Calculated properties

Calculations on Hg2ZnS3 [C2] with DFT-LDA (remark: doubtful: it includes the strain energy of another functional's geometry) yield a formation enthalpy of -0.41 eV per atom. In experiments on Ni (Fm-3m), the ordered moment is 0.6 μB (for Ni, reduced to saturation at 0 K). With DFT-LDA, we obtain for Ni [Fm-3m] an electronic DOS in a window of about ±0.2 eV centered on the Fermi energy of 1.713 states/eV per atom, a mean magnitude of the group velocity on the Fermi surface of 2.775 10⁵ m/s, a degree of spin polarisation around E$_{F}$ of -79.77 % and a largest atomic spin magnetic moment of 0.635 μB.